r²SCAN+U run on MnFe4F15 in C2/c, No. 15 finished: ΔH_f = -2.7 eV per atom
r²SCAN+U+rVV10 run on beta-manganese dioxide in P4_2/mnm, No. 136 finished: ΔH_f = -1.8 eV per atom [experiment: formation enthalpy -520 kJ/mol (298 K, Kubaschewski thermochemical tables)]
GGA-PBE run on Cr5Si3B in P6_3/mcm, No. 193, no spin finished: ΔH_f = -0.3 eV per atom
r²SCAN+U run on BaPbV2O6 in Pmm2, No. 25 finished: ΔH_f = -2.5 eV per atom